{"compound": "Ba₄Cu₂Sb₃P", "space_group": "Cm, No. 8", "method": "DFT-r2SCAN", "remark": "without LO-TO splitting", "highest optical phonon frequency at Γ [1/cm]": 266}
{"compound": "Ba3MoO6", "space_group": "C2/m", "system": "+2% biaxial strain in the (010) plane", "method": "DFT-PBEsol", "remark": "without LO-TO splitting", "highest optical phonon frequency at Γ [1/cm]": 735}
{"compound": "magnesium metavanadate", "space_group": "C2/m, No. 12", "measured": "highest zone-centre phonon = 922 cm⁻¹ (monoclinic brannerite-type, powder, 300 K, Raman)", "method": "DFT-r2SCAN", "remark": "doubtful: a label or description may not fit the structure that was computed; without LO-TO splitting", "highest optical phonon frequency at Γ [1/cm]": 1015}
{"compound": "CdSnSiO₅", "space_group": "C2/c, No. 15", "system": "-2.4% uniaxial deformation along [001]", "method": "DFT-r2SCAN", "remark": "without LO-TO splitting", "highest optical phonon frequency at Γ [1/cm]": 961}
{"compound": "LiFeF₄", "space_group": "I4̄, No. 82", "method": "HISS", "remark": "without LO-TO splitting", "highest optical phonon frequency at Γ [1/cm]": 654}
{"compound": "V₂MoO₈", "space_group": "Cmm2, No. 35", "system": "-1% uniaxial deformation along [100]", "method": "DFT-r2SCAN", "remark": "without LO-TO splitting", "highest optical phonon frequency at Γ [1/cm]": 1012}
{"compound": "cubic barium disilicide", "measured": "BaSi2 (orthorhombic, Pnma): highest zone-centre phonon = 486 cm⁻¹ (film, Raman microscopy)", "method": "PET-OMAD-S (machine-learned potential)", "remark": "without LO-TO splitting", "highest optical phonon frequency at Γ [1/cm]": 360}
{"compound": "LaPdAu₂", "space_group": "R3m, No. 160", "method": "DFT-r2SCAN", "remark": "without LO-TO splitting", "highest optical phonon frequency at Γ [1/cm]": 162}
{"compound": "In₃P₂As", "space_group": "Pmn2₁, No. 31", "method": "DFT-PBEsol", "remark": "without LO-TO splitting", "highest optical phonon frequency at Γ [1/cm]": 329}
{"compound": "TiAgAl₂", "space_group": "P4/mmm, No. 123", "method": "DFT-PBEsol", "remark": "without LO-TO splitting", "highest optical phonon frequency at Γ [1/cm]": 293}
{"compound": "ScNi₄Ag", "space_group": "F4̄3m, No. 216", "method": "DFT-PBEsol", "remark": "without LO-TO splitting", "highest optical phonon frequency at Γ [1/cm]": 367}
{"compound": "Cu₂GeSSe₂", "space_group": "Cmc2₁, No. 36", "system": "(010) biaxial strain, ε = +2.4%", "method": "MACE-MPA-0 (machine-learned potential)", "remark": "without LO-TO splitting", "highest optical phonon frequency at Γ [1/cm]": 285}